1. hexagonal Sc4AlC2Sb (space group P-6m2, #187): hybrid DFT (HSE06) calculated band gap 0.00 eV
2. monoclinic ordered ZnSe0.75Te0.25 (space group Cm, #8): EV93 calculated band gap 1.48 eV
3. In5AlP4As2 (space group P3m1): SCAN calculated band gap 0.79 eV
4. Pb2TeI2 (space group R-3m): hybrid DFT (HSE06) calculated band gap 2.01 eV
5. MgSe2 (space group Pnnm): DD-r2SCANH calculated band gap 2.28 eV
6. orthorhombic Zr2PtPd (space group Cmmm, #65): hybrid DFT (HSE06) calculated band gap 0.00 eV
7. Sc2B2AlN5 (space group R3m): hybrid DFT (HSE06) calculated band gap 1.39 eV
8. tetragonal Sr4MgO5 (space group I4/mmm, #139): PBEsol+D3(BJ) calculated band gap 3.08 eV
9. wolframite-type MgMoO4 (space group P2/c), -2.4% biaxial strain in the (001) plane: r2SCAN+rVV10 calculated band gap 2.90 eV; vs lab value: MgMoO4 (C2/m): optical gap = 4.97 eV (the energy at which the edge's Urbach tails converge, from 100 to 500 K, by optical absorption, on a single crystal)
10. PtAg3 (space group Pm-3m): HSEsol calculated band gap 0.00 eV
11. rhombohedral KFePb2O6 (space group R3, #146): hybrid DFT (HSE06) (remark: not the ground state; doubtful: it relaxed to a cell whose proportions differ from the given one's by over 8%) calculated band gap 1.73 eV
12. monoclinic BaSrHf3Se8 (space group Cm, #8): DD-r2SCANH calculated band gap 2.49 eV
13. WRu2Cu (space group Fm-3m): HSEsol calculated band gap 0.00 eV
14. tetragonal Rh4NiAu (space group P4/mmm, #123): DFT (r2SCAN) calculated band gap 0.00 eV
15. scheelite-type yttrium orthovanadate (space group I4_1/a, #88), +2% uniaxial deformation along [001]: hybrid DFT (HSE06) calculated band gap 4.42 eV; vs lab value: unstrained YVO4 (I41/amd): band gap = 3.8 eV
16. In5PAs3Sb (space group R3m): r2SCAN0 calculated band gap 0.58 eV
17. monoclinic SrTiF5 (space group C2/c, #15), at 1.5 GPa: evGW0@r2SCAN calculated band gap 5.86 eV
18. tetragonal ordered Ga0.5Al0.5N (space group P-4m2, #115), +1.6% isotropic strain within the (001) plane: r2SCANh calculated band gap 3.86 eV
19. orthorhombic CoAl3 (space group Cmcm, #63): rMS-RPBEl calculated band gap 0.00 eV
20. Ru4As6BiP (space group Cm): DFT (LDA) calculated band gap 0.26 eV
21. tetragonal Li2CaOTe (space group P4/mmm, #123): hybrid DFT (HSE06) calculated band gap 2.91 eV
22. trigonal AsSeCl (space group P3m1, #156): HSE06+D3 calculated band gap 1.77 eV
23. orthorhombic Nb2PtAl3 (space group Cmmm, #65), -1% isotropic strain within the (001) plane: r2SCAN+rVV10 calculated band gap 0.00 eV
24. Mg2SSe (space group P-4m2), +1.5% biaxial strain in the (100) plane: PBEsol+D3 calculated band gap 2.38 eV
25. orthorhombic ordered Ge0.25Si0.75O2 (space group Pmmm, #47): hybrid DFT (HSE06) calculated band gap 6.17 eV
26. Nb5Sn (space group P2/m): optB86b-vdW calculated band gap 0.00 eV
27. monoclinic Ba2V2O7 (barium pyrovanadate) (space group C2/m, #12): vdW-DF2 calculated band gap 3.02 eV; vs lab value: Ba2V2O7 (P-1): band gap = 3.09 eV (powder, UV-visible absorption edge)
28. Sr3Ag2Mg2P4 (space group P-3m1), -1% biaxial strain in the (10-10) plane: hybrid DFT (HSE06) calculated band gap 0.77 eV
29. trigonal ordered Mg0.75Zn0.25O (space group P3m1, #156), -2% uniaxial deformation along [0001]: PBEsol0 calculated band gap 4.53 eV
30. rhombohedral TiMo2Si2C5 (space group R3m, #160), under biaxial strain of +2% in the (0001) plane, other dimensions fixed: hybrid DFT (HSE06) calculated band gap 0.00 eV
31. cubic Al2RuPd (space group Fm-3m, #225): WC calculated band gap 0.00 eV
32. cubic Mn2CoGe (space group F-43m, #216), -3% isotropic strain within the (001) plane: hybrid DFT (HSE06) calculated band gap 0.00 eV